Computed values

compound  space group  theory  V/N [Å³ per atom]  experiment
Ti3Mn3Ir2RhSn3  Imm2  GGA-PBEsol  15  -
Ga5N2As3  R3m  GGA-PBEsol  18  -
Cu3As  Pm-3m  SevenNet-l3i5 (machine-learned potential)  23  Cu3As (P-3c1): volume = 13.48 Å³/atom (diffraction)
Os3As2  P-3m1  DFT-LDA  15  -